Calculated properties

| Crystal | Space group | Case | Functional | Remark | Result | expt. |
|---|---|---|---|---|---|---|
| cesium rubidium aluminum chloride (Cs<sub>2</sub>RbAlCl<sub>6</sub>) | Fm-3m, cubic | neutral native rubidium interstitial (Rb<sub>i</sub>), 30-atom cell, from the pure elements | GGA-PBEsol | - | formation energy 1.08 eV | - |
| C15 LaRh<sub>2</sub> | - | silver dopant on a rhodium site (AgRh), 1 in 16 | HISS | doubtful: the average over energy may be far from the value at the Fermi level itself, and can even change the other way | density of states within about 0.4 eV of the Fermi level 0.419 states/eV per atom | - |
| Fe<sub>3</sub>Co<sub>4</sub>Al intermetallic | P4/mmm, tetragonal | ruthenium dopant on a cobalt site (RuCo), 1 in 16 | r2SCAN meta-GGA | - | density of states within about 0.4 eV of the Fermi level 0.259 states/eV per atom; spin polarisation near the Fermi level 25.86 %; largest spin moment on one atom 3.014 μB | - |
| La2PtSe | R-3m | - | GGA-PBEsol | - | elastic constant C33 121.7 GPa; elastic constant C44 24.72 GPa; Poisson's ratio (Hill average) 0.332; longitudinal speed of sound in a polycrystal 3.583 km/s; transverse speed of sound in a polycrystal 1.796 km/s; elastic Debye temperature 199.0 K | - |
| ZnAl<sub>2</sub>Se<sub>4</sub> (zinc aluminum selenide) | I4<sub>1</sub>/amd, tetragonal | tellurium dopant on a selenium site (TeSe), 1 in 32 | HSE06 hybrid DFT | doubtful: it includes the strain energy of another functional's geometry | substitution energy 0.99 eV | - |
| ordered HfSe<sub>1.5</sub>Te<sub>0.5</sub> | P3m1, trigonal | - | r2SCAN+D3(BJ) | - | lattice constant a 3.799 Å; lattice constant c 25.49 Å | - |
| Pd3Al | P4/mbm | Si substituting for Al, 1 in 8 | HSE06 hybrid DFT | - | density of states within about 0.4 eV of the Fermi level 0.303 states/eV per atom | - |
| (010) ordered Cd<sub>0.75</sub>Hg<sub>0.25</sub>S surface | Pmn2<sub>1</sub>, orthorhombic | 14.3 Å film | HSE06 hybrid DFT | - | ionization potential 6.47 eV | - |
| K<sub>2</sub>IrBr<sub>6</sub> (potassium hexabromoiridate(IV)) | C2/m, monoclinic | - | HSE06 hybrid DFT | doubtful | calculated band gap 0.78 eV | - |
| AgFeO<sub>2</sub> (silver ferrite) | C2/c, monoclinic | - | r2SCAN meta-GGA | - | calculated band gap 0.00 eV | AgFeO2 (3-layer polytype, R-3m): optical gap 1.82 eV (powder, diffuse reflectance) |
| WMo<sub>2</sub>S<sub>5</sub>Te | P3m1, trigonal | neutral tungsten-on-molybdenum antisite (WMo) (next to 3 S and 3 Te), 36-atom cell | HSE06 hybrid DFT | - | calculated widest gap near the Fermi level 0.280 eV; calculated gap between filled and empty levels 0.280 eV | - |
| MoP<sub>2</sub> (molybdenum diphosphide) | Cmc2<sub>1</sub>, orthorhombic | indium dopant on a molybdenum site (InMo), 8.33% In | r2SCAN+D3(BJ) | - | density of states within about 0.4 eV of the Fermi level 0.221 states/eV per atom | - |
| (10-10) C14 ZrV<sub>2</sub> surface | - | 8.9 Å film | r2SCAN meta-GGA | - | density of states within about 0.2 eV of the Fermi level 1.411 states/eV per atom | - |
| tantalum niobium indium sulfide (Ta<sub>2</sub>NbIn<sub>2</sub>S<sub>6</sub>) | C2, monoclinic | phosphorus dopant on a sulfur site (PS), 1 in 18 | r2SCAN meta-GGA | - | density of states within about 0.4 eV of the Fermi level 0.322 states/eV per atom | - |
| lanthanum palladium gallium germanide (LaPd<sub>2</sub>GaGe) | P4/nmm, tetragonal | (100) slab, 8.6 Å film | r2SCAN meta-GGA | - | surface energy 1.21 J/m² | - |
| ordered MoS<sub>0.5</sub>Se<sub>1.5</sub> | Pmm2, orthorhombic | neutral molybdenum-site vacancy (VMo) (site 4 of 4), 48-atom cell, from the pure elements | HSE06 hybrid DFT | doubtful: it includes the strain energy of another functional's geometry | formation energy 6.52 eV | - |
| ordered AlP<sub>0.5</sub>As<sub>0.5</sub> | R3m, rhombohedral | neutral arsenic-site vacancy (VAs) (site 4 of 4), 48-atom cell | optB88-vdW | doubtful: the moment doesn't fit the electron count, so bands are partly filled on this k-mesh | calculated widest gap near the Fermi level 0.616 eV; calculated gap between filled and empty levels 0.000 eV | - |
| niobium nickel silicide (NbNi<sub>2</sub>Si<sub>2</sub>) | I4/mmm, tetragonal | cobalt dopant on a nickel site (CoNi), 1 in 10 | GGA-PBEsol | - | substitution energy 0.19 eV | - |
| YAu<sub>6</sub>Al intermetallic | C2/m, monoclinic | (010) slab, 10.8 Å film | GGA-PBEsol | - | mean distance to the nearest neighbour 2.734 Å; distance between the film's outermost nuclei 8.721 Å; shortest distance between two atoms 2.596 Å | - |
| In2Si2O7 | C2/m | Mo substituting for In, 1 in 6 | RS-DDH | doubtful | calculated widest gap near the Fermi level 3.591 eV | - |
| hafnium aluminum silicide (Hf<sub>2</sub>AlSi<sub>2</sub>) | Immm, orthorhombic | neutral silicon-site vacancy (VSi), 30-atom cell, from the pure elements | optB88-vdW | doubtful: it includes the strain energy of another functional's geometry | formation energy 0.89 eV | - |
| indium gallium aluminum nitride (In<sub>3</sub>GaAl<sub>3</sub>N<sub>7</sub>) | Cm, monoclinic | - | r2SCAN meta-GGA | - | mean distance from In to its 4 nearest neighbours 2.140 Å; mean distance from Ga to its 4 nearest neighbours 1.984 Å | - |
| Cr6MnFe | P4/mmm | Ni substituting for Fe, 1 in 4 | PET-OMat-S (machine-learned potential) | - | substitution energy 0.33 eV | - |
| ordered Sr<sub>0.5</sub>Ca<sub>0.5</sub>MoO<sub>4</sub> | I-4m2, tetragonal | neutral oxygen-site vacancy (VO) (site 2 of 2), 36-atom cell, from the pure elements | r2SCAN meta-GGA | - | formation energy 5.16 eV | - |